Calculated properties

compound & symmetry & system & observed & functional & remark & result \\
\hline
ordered ZnS$_{0.4}$Se$_{0.6}$ & R$\bar{3}$m, No. 166 & - & - & DFT (PBEsol) & - & heat of formation -0.46 eV/atom \\
Ga5Al3TeSe7 & P3m1 & -0.75% biaxial strain in the (0001) plane & - & rVV10 & - & min. optical phonon freq. at Γ (imag. as negative) 12.42 cm⁻¹ \\
BaS2 & I4/mcm & +1% biaxial strain in the (001) plane & BaS2 (C2/c): band gap 2.72 eV (nanostructure, diffuse reflectance) & r2SCAN meta-GGA & - & theoretical band gap 1.83 eV \\
CuAgTe4O10 & P-1 & - & - & rVV10 & without LO-TO splitting & highest optical phonon frequency at Γ 678 cm⁻¹ \\
AuRhS$_{2}$ & R$\bar{3}$m, No. 166 & - & - & DFT (PBEsol) & - & second-order elastic constant C$_{13}$ 104.3 GPa; second-order elastic constant C$_{33}$ 335.1 GPa; second-order elastic constant C$_{44}$ 20.28 GPa; ν$_{VRH}$ 0.369; polycrystalline longitudinal sound velocity 4.535 km s⁻¹; transverse wave speed c$_{T}$ in a polycrystalline solid 2.064 km s⁻¹ \\
VMoWS4 & Cm & - & - & r2SCAN meta-GGA & not the ground state & density ρ 6.594 g/cm^3; mean nearest-neighbour distance 2.414 Å; length of lattice vector a 13.01 Å; b-axis lattice constant 3.259 Å; c lattice constant 5.957 Å; lattice angle β of the conventional cell 113.7 deg \\
Sc2AlN3 & C2/m & - & - & DFT (PBEsol) & - & Debye temperature Θ$_{D}$ from the average sound velocity 934.0 K \\
Pd$_{4}$AuCu & P4/mmm, No. 123 & - & - & r2SCAN meta-GGA & - & cell volume per atom 14.8 Å^3/atom \\
TaAu & Cmme, No. 67 & - & - & MACE-MPA-0 (machine-learned potential) & - & cell volume per atom 18.0 Å^3/atom \\
orthorhombic molybdenum monoboride & - & under biaxial strain of +3.6% in the (100) plane & unstrained MoB (I41/amd): volume 10.23 Å³/atom (diffraction) & revTPSS & - & cell volume per atom 10.7 Å^3/atom \\
TaV$_{2}$SiC$_{4}$ & P3m1, No. 156 & under biaxial strain of -1% in the (10$\bar{1}$0) plane & - & r2SCAN meta-GGA & without LO-TO splitting & highest optical phonon frequency at Γ 762 cm⁻¹ \\
KBrF$_{2}$ & P6$_{3}$/mmc, No. 194 & - & - & r2SCAN+D3(BJ) & - & min. optical phonon freq. at Γ (imag. as negative) -27.86 cm⁻¹; relative permittivity ε$_{r}$ (electronic contribution, averaged over directions) 2.178; static refractive index n(0) averaged over directions 1.476; optical anisotropy Δn (n$_{e}$ − n$_{o}$) 0.223 \\
Na$_{2}$TlTaSe$_{4}$ & I$\bar{4}$2m, No. 121 & - & - & r2SCAN+D3(BJ)-ATM & - & cell volume per atom 27.2 Å^3/atom \\
Mg2Cd4SeTe5 & P3m1 & - & - & DFT (PBEsol) & - & second-order elastic constant C$_{33}$ 65.43 GPa; second-order elastic constant C$_{44}$ 11.68 GPa; ν$_{VRH}$ 0.352; polycrystalline longitudinal sound velocity 3.393 km s⁻¹; transverse wave speed c$_{T}$ in a polycrystalline solid 1.619 km s⁻¹; Debye temperature Θ$_{D}$ from the average sound velocity 169.3 K \\
SrPtAl$_{2}$Si & I4mm, No. 107 & - & - & r2SCAN meta-GGA & - & cell volume per atom 19.6 Å^3/atom \\
Sr$_{2}$Ca$_{4}$P$_{3}$At$_{3}$ & C2/m, No. 12 & - & - & r2SCAN meta-GGA & - & directionally averaged hole effective mass (harmonic mean) 0.671 mₑ; max. Γ phonon freq. (computed cell) 263.2 cm⁻¹; energy of mixing ΔE$_{mix}$ (reference states: Sr$_{2}$PAt and Ca$_{2}$PAt, both in space group R$\bar{3}$m) 6.676 meV/atom \\
NiCuS$_{2}$ & P$\bar{4}$m2, No. 115 & - & - & HSE06 hybrid DFT & doubtful: it includes the strain energy of another functional's geometry & heat of formation -0.04 eV/atom \\
B2PN & Amm2 & - & - & r2SCANh & doubtful: it includes the strain energy of another functional's geometry & energy of mixing ΔE$_{mix}$ (reference states: BN and BP, both in space group Fmm2) 433.5 meV/atom \\
TiWVC$_{3}$ & P3m1, No. 156 & under biaxial strain of +1% in the (10$\bar{1}$0) plane, other dimensions fixed & - & DFT (PBEsol) & without LO-TO splitting & highest optical phonon frequency at Γ 670 cm⁻¹ \\
Ca4AlGa3O10 & Fmm2 & - & - & DFT (PBEsol) & - & min. optical phonon freq. at Γ (imag. as negative) 121.5 cm⁻¹; relative permittivity ε$_{r}$ (electronic contribution, averaged over directions) 3.809; static refractive index n(0) averaged over directions 1.952 \\
LaRhP & I4$_{1}$md, No. 109 & - & - & HSE06 hybrid DFT & without LO-TO splitting & highest optical phonon frequency at Γ 322 cm⁻¹ \\
ordered Cs$_{1.5}$K$_{0.5}$Te & P$\bar{4}$m2, No. 115 & - & - & DFT (PBEsol) & - & min. optical phonon freq. at Γ (imag. as negative) 36.69 cm⁻¹; relative permittivity ε$_{r}$ (electronic contribution, averaged over directions) 3.646; static refractive index n(0) averaged over directions 1.909 \\
Pb$_{6}$SSe$_{5}$ & C2/m, No. 12 & - & - & HSE06 hybrid DFT & - & theoretical band gap 0.71 eV \\
InNiSb & F$\bar{4}$3m, No. 216 & - & - & HSEsol & - & N(E) within ~0.4 eV of E$_{F}$ 0.319 states/eV per atom \\
Sc$_{2}$InN$_{3}$ & I4/mmm, No. 139 & under biaxial strain of +1.5% in the (001) plane & - & HSE06 hybrid DFT & - & theoretical minimum direct energy gap 1.679 eV \\
magnesium cyanamide & R$\bar{3}$m, No. 166 & under biaxial strain of +0.5% in the (11$\bar{2}$0) plane & - & DFT (PBEsol) & - & cell volume per atom 10.9 Å^3/atom \\
HgSe & C2/m & - & HgSe (F-43m): volume 28.07 Å³/atom (diffraction) & r2SCAN+rVV10 & - & cell volume per atom 24.8 Å^3/atom \\
Ba$_{2}$Te$_{2}$SeS & P1, No. 1 & under biaxial strain of +1.2% in the (001) plane & - & evGW0@r2SCAN & - & theoretical minimum direct energy gap 2.298 eV \\
Rb5LiSOTe & P4mm & - & - & SevenNet-l3i5 (machine-learned potential) & - & bulk modulus K 15 GPa \\
HfZrPtS6 & P3m1 & - & - & mBEEF & doubtful: it includes the strain energy of another functional's geometry & heat of formation -1.26 eV/atom \\
ordered Sn$_{0.5}$Ge$_{0.5}$As & I$\bar{4}$2d, No. 122 & - & - & PET-OMat-S (machine-learned potential) & doubtful: it relaxed to a cell whose proportions differ from the given one's by over 8% & second-order elastic constant C$_{11}$ 89.71 GPa; second-order elastic constant C$_{12}$ 60.04 GPa; second-order elastic constant C$_{13}$ 20.08 GPa; second-order elastic constant C$_{33}$ 28.11 GPa; second-order elastic constant C$_{44}$ 5.92 GPa; max. Γ phonon freq. (computed cell) 234.6 cm⁻¹ \\
diiron carbide & I4/mcm, No. 140 & - & - & HSE06 hybrid DFT & doubtful; without LO-TO splitting & highest optical phonon frequency at Γ 497 cm⁻¹ \\